{"compound": "delta-PbCsI3", "method": "r²SCAN", "V/N [Å^3/atom]": 47, "measured": "volume 47.46 Å³/atom (295 K, diffraction)"}
{"compound": "CsCl-type CsI", "space_group": "Pm-3m, #221", "method": "revPBE", "V/N [Å^3/atom]": 56, "measured": "volume 47.62 Å³/atom (diffraction)"}
{"compound": "rocksalt CrN", "space_group": "Fm-3m, #225", "method": "r2SCAN+rVV10", "V/N [Å^3/atom]": 9, "measured": "volume 8.92 Å³/atom (diffraction)"}
{"compound": "In2MgS4", "space_group": "Imma, #74", "method": "B3LYP", "V/N [Å^3/atom]": 23, "measured": "In2MgS4 (Fd-3m): volume 21.80 Å³/atom (diffraction)"}